{"compound": "TiFe3Al2", "space_group": "P4/mmm", "system": "-3.6% biaxial strain in the (001) plane", "method": "PET-OMat-S (machine-learned potential)", "volume [Å^3/atom]": 11.8}
{"compound": "TaNbN2", "space_group": "Imm2", "system": "-2% biaxial strain in the (001) plane", "method": "GGA-PBEsol", "volume [Å^3/atom]": 10.3}
{"compound": "CoRhH₆ (cobalt rhodium hydride)", "space_group": "R3̄, #148", "method": "GGA-PBEsol", "volume [Å^3/atom]": 5.8}
{"compound": "HgTe (mercury telluride)", "space_group": "P6₃/mmc, #194", "system": "at a pressure of 4 GPa", "method": "revTPSS", "volume [Å^3/atom]": 31.6, "experiment": "HgTe (F-43m) at ambient pressure: volume = 33.50 Å³/atom (diffraction)"}